{"compound": "monoclinic InYI6", "space_group": "C2, monoclinic", "method": "r2SCAN+D3(BJ)", "atomic volume [A^3/atom]": 41.6}
{"compound": "3R-MoS2", "space_group": "R3m", "system": "As substituting for S (site 1 of 2), 5.56% As", "method": "r2SCAN+D3(BJ)", "a [Å]": 3.190, "cell length c [Å]": 18.10, "mean dopant-site bond length (CN = 3) [Å]": 2.530, "volume change per atom [%]": -0.682}
{"compound": "hexagonal ScO (scandium(II) oxide)", "space_group": "P63/mmc, hexagonal", "system": "F substituting for O (FO), sublattice concentration 1/18", "method": "PBEsol", "substitution energy [eV]": 2.14}
{"compound": "1T-TaS2", "space_group": "P-3m1", "system": "Zn substituting for Ta, 11.1% Zn", "method": "LDA", "electronic density of states near the Fermi level (within about 0.4 eV) [states/eV per atom]": 0.393}
{"compound": "MnCoS2", "space_group": "P-4m2", "system": "sheet, 1 layer", "method": "rev-vdW-DF2", "ΔE_f [eV per atom]": -0.57}
{"compound": "rhombohedral Ni3Co3W2", "space_group": "R32, rhombohedral", "method": "PBEsol", "atomic volume [A^3/atom]": 11.5}
{"compound": "CoNi2Au3Sn6", "space_group": "C2/m", "system": "(100) surface, 6.3 Å film", "method": "HSE06", "remark": "doubtful", "electronic density of states near the Fermi level (within about 0.2 eV) [states/eV per atom]": 0.564}
{"compound": "rhombohedral ordered Cd0.5Zn1.5SnO4", "space_group": "R-3m, rhombohedral", "system": "neutral Zn-on-Sn antisite (ZnSn), 28-site supercell", "method": "HSE06", "computed E_gap (HOMO-LUMO) [eV]": 0.573, "net spin magnetic moment per cell [μ_B]": 2, "maximum local spin moment [μ_B]": 0.472}
{"compound": "Y5Sn3", "space_group": "P63/mcm", "system": "Lu substituting for Y (15-fold site), 1 in 20", "method": "BEEF-vdW", "remark": "doubtful: it includes the strain energy of another functional's geometry", "substitution energy [eV]": 0.25}
{"compound": "monoclinic ordered In0.4Al0.6P0.4As0.6", "space_group": "Cm, monoclinic", "system": "neutral Al-on-P antisite (AlP) (next to 4 Al), 30-atom supercell, referenced to the pure elements", "method": "HSE06", "remark": "doubtful: it includes the strain energy of another functional's geometry", "formation energy [eV]": 4.18}
{"compound": "monoclinic Al2GaIn3P6", "space_group": "Cm, monoclinic", "system": "neutral P-on-Al antisite (PAl) (site 2 of 2), 36-atom supercell, referenced to the pure elements", "method": "PBEsol", "formation energy [eV]": 2.84}
{"compound": "In4S2Se3Te", "space_group": "Pm", "method": "rVV10", "atomic volume [A^3/atom]": 27.8}
{"compound": "SrLaCuTe3", "space_group": "P21/m", "system": "(010) surface, 8.7 Å film", "method": "HSE06", "computed lowest direct bandgap [eV]": 2.072}
{"compound": "orthorhombic ScAsO4 (scandium orthoarsenate)", "space_group": "Cmcm, orthorhombic", "method": "revTPSS", "computed band gap E_g [eV]": 3.18}
{"compound": "hexagonal AlTiLa3S7", "space_group": "P63, hexagonal", "system": "Br substituting for S (BrS) (site 3 of 3), sublattice concentration 1/14", "method": "r2SCAN", "electronic density of states near the Fermi level (within about 0.4 eV) [states/eV per atom]": 0.099, "net spin magnetic moment per cell [μ_B]": 5, "maximum local spin moment [μ_B]": 1.516}
{"compound": "monoclinic CaTiF6 (calcium fluorotitanate)", "space_group": "C2/m, monoclinic", "system": "(100) face, 12.3 Å thick", "method": "TASK", "valence band maximum below the vacuum level [eV]": 9.80}
{"compound": "monoclinic ReMnCaO8", "space_group": "Cm, monoclinic", "method": "rVV10", "computed band gap E_g [eV]": 2.02}
{"compound": "trigonal LuLaCs2S4", "space_group": "P-3m1, trigonal", "system": "Hf substituting for La (HfLa), sublattice concentration 1/4", "method": "r2SCAN", "a [Å]": 4.090, "cell length c [Å]": 16.11, "mean dopant-site bond length (CN = 6) [Å]": 2.613, "volume change per atom [%]": -3.734}
{"compound": "monoclinic Ba6NO3F2", "space_group": "C2/m, monoclinic", "system": "neutral O vacancy (VO) (site 1 of 2), 36-site supercell", "method": "r2SCAN", "electronic density of states near the Fermi level (within about 0.4 eV) [states/eV per atom]": 0.260}
{"compound": "Hf2Zr2SSe7", "space_group": "P3m1", "system": "neutral Hf interstitial, 48-atom cell, from the pure elements", "method": "SevenNet-0+D3(BJ) (machine-learned potential)", "formation energy [eV]": -1.57}
{"compound": "monoclinic ScVO4 (scandium orthovanadate)", "space_group": "C2/c, monoclinic", "system": "Hf substituting for Sc (Hf_{Sc}), sublattice concentration 1/4", "method": "DD-RSH-CAM", "remark": "doubtful: the run may have ended in a false, metastable or unconverged electronic or spin state", "computed maximum bandgap in the neighbourhood of the Fermi energy [eV]": 2.047, "computed E_gap (HOMO-LUMO) [eV]": 0.000, "maximum local spin moment [μ_B]": 0.614, "measured": "undoped ScVO4 (I41/amd): optical gap = 3.49 eV (77 K, lowest band of the luminescence excitation spectrum)"}
{"compound": "PaO2", "space_group": "Fm-3m", "system": "(110) surface, 3.8 Å film", "method": "r2SCAN+SOC", "computed band gap E_g [eV]": 0.00}
{"compound": "triclinic ordered Zr4Zn1.5Cd0.5O", "space_group": "P1, triclinic", "method": "r2SCAN+D3(BJ)-ATM", "remark": "doubtful: it includes the strain energy of another functional's geometry", "ΔE_f [eV per atom]": -0.99}
{"compound": "orthorhombic TiBa2S3Se", "space_group": "Immm, orthorhombic", "system": "(010) face, 12.2 Å thick", "method": "optB88-vdW", "valence band maximum below the vacuum level [eV]": 4.20}
{"compound": "RuCoNi2Al4", "space_group": "P4/mmm", "system": "neutral Al-on-Co antisite, 32-atom cell", "method": "PBEsol+DMFT", "largest persistent d-electron local moment in the paramagnet [μ_B]": 0.301, "instantaneous d-shell moment (maximum over sites) [μ_B]": 1.343}
{"compound": "tetragonal Ga9Hf2Sc", "space_group": "P4/mmm, tetragonal", "system": "neutral Ga-on-Sc antisite (GaSc), 48-atom supercell, referenced to the pure elements", "method": "MACE-MPA-0 (machine-learned potential)", "formation energy [eV]": 2.76}
{"compound": "orthorhombic Cd2MgSSe2", "space_group": "Imm2, orthorhombic", "method": "PBEsol", "atomic volume [A^3/atom]": 26.2}
{"compound": "Cs2Hg3I8", "space_group": "P1", "system": "Sr substituting for Cs, 1 in 4", "method": "r2SCAN", "computed maximum bandgap in the neighbourhood of the Fermi energy [eV]": 1.542, "computed E_gap (HOMO-LUMO) [eV]": 0.000}
{"compound": "hexagonal CoLa", "space_group": "P63/mmc, hexagonal", "system": "Ir substituting for Co (IrCo), sublattice concentration 1/16", "method": "PBEsol+DMFT", "largest persistent d-electron local moment in the paramagnet [μ_B]": 0.504, "instantaneous d-shell moment (maximum over sites) [μ_B]": 1.483}
{"compound": "trigonal Ni3IrSe8", "space_group": "P-3m1, trigonal", "system": "2D sheet, 1L", "method": "rVV10", "WF [eV]": 5.42}
{"compound": "Cs2MoOF5", "space_group": "I4mm", "method": "r2SCAN", "atomic volume [A^3/atom]": 21.0}
{"compound": "hexagonal PtLa2As2", "space_group": "P63/mmc, hexagonal", "method": "PBEsol", "bulk modulus B_0 [GPa]": 95}